Computed values

Formula	Space group	Case	Theory	Remark	Result	experiment
orthorhombic YInO3	-	[001]–[010] shear strain: +0.75%	PBEsol	without LO-TO splitting	highest-frequency Γ mode without LO–TO splitting 613 cm⁻¹	unstrained YInO3 (P63cm): highest zone-centre phonon = 611 cm⁻¹ (powder, 295 K, Raman)
K2CaZrS4	P2/m	-	HSE06	-	lattice constant a 6.937 angstrom; lattice constant b 3.936 angstrom; unit-cell parameter c 7.616 angstrom; mass density 2.821 g/cm³; mean nearest-neighbor separation 2.757 angstrom; ∠(a, c) of the conventional cell 107.1 deg	-
ScGaIn2S6	Pm	constrained to the ScGaBi2S6 lattice	PBEsol	-	static dielectric constant ε0 12	-
Sr6S5Se	C2/m	-	r²SCAN	-	mh* (harmonic average over directions) 0.552 mₑ	-
In3SbSe2	Immm	at 0.5 GPa	SG4	-	DOS within ~0.2 eV of EF 0.296 states/eV per atom	-
K2Ag2Cd2SeS3	P1	-	r²SCAN	-	mass density 4.244 g/cm³; mean nearest-neighbor separation 2.586 angstrom; lattice constant a 5.588 angstrom; lattice constant b 6.965 angstrom; unit-cell parameter c 7.209 angstrom; average distance from Se to its 3 nearest neighbors 2.630 angstrom	-
C2Br4S2	P2_1/c	-	rVV10	-	average electron effective mass 1.45 mₑ	-
Na2CaHfTe4	P2/m	under an applied pressure of 4 GPa	HSE06	-	maximum first-shell bond length around hafnium 2.905 angstrom; volumetric change -9.937 %	-
BaLi2Se2	I4/mmm	-	PET-OMAD-S (machine-learned potential)	-	lowest ω_opt(Γ) (< 0 if imaginary) 68.68 cm⁻¹	-
ScIn3AlN5	R3m	[1-100] axis strained uniaxially by +3%	HSE06	-	calculated E_gap 1.4 eV	-
PbSi7C8	P-4m2	-	r²SCAN	-	formation enthalpy -0.1 eV/atom	-
Pb2HgSnSe4	P2/m	-	r²SCAN	-	mass density 7.960 g/cm³; mean nearest-neighbor separation 2.975 angstrom; lattice constant a 7.383 angstrom; lattice constant b 4.256 angstrom; unit-cell parameter c 7.413 angstrom; ∠(a, c) of the conventional cell 110.0 deg	-